Simulation summary

- Zr4CuZnGa2 (R-3m): r2SCAN meta-GGA calculated E_gap 0.00 eV
- TaPtSe4 (P-3m1), superlattice, 1/1 stacking: r²SCAN+D3(BJ) density of electronic states g(E) within roughly 0.4 eV on either side of the Fermi level 0.308 states/eV per atom, G_VRH 25.50 GPa, VRH Young's modulus 63.72 GPa, elastic stiffness c11 141.7 GPa, elastic stiffness c12 41.07 GPa, elastic stiffness c13 18.52 GPa
- Mo2CoNi (Pmm2): r2SCAN meta-GGA density of electronic states g(E) within roughly 0.4 eV on either side of the Fermi level 0.817 states/eV per atom
- ZnHgAs2P2 (P222_1), superlattice, 2/2 stacking: HSE06 hybrid DFT (remark: doubtful: it includes the strain energy of another functional's geometry) enthalpy of formation -0.06 eV/atom
- silver dicyanamide (Cmcm): HSE06+D3 (remark: doubtful: two programs disagree under rev-vdW-DF2) average volume per atom 15.4 Å^3/atom [experiment: AgC2N3 (Pnma): volume = 14.53 Å³/atom (diffraction)]
- SrRhNiBiSb (P4/nmm), superlattice, 1/1 stacking: HSE06 hybrid DFT calculated E_gap 0.00 eV
- CaCo2SiGe (I4mm): SevenNet-l3i5 (machine-learned potential) G_VRH 46.92 GPa, VRH Young's modulus 121.8 GPa, elastic stiffness c11 166.5 GPa, elastic stiffness c12 64.30 GPa, elastic stiffness c13 77.47 GPa, elastic stiffness c33 134.7 GPa
- BaSrMg2Si2 (P4mm): r2SCAN meta-GGA average volume per atom 27.1 Å^3/atom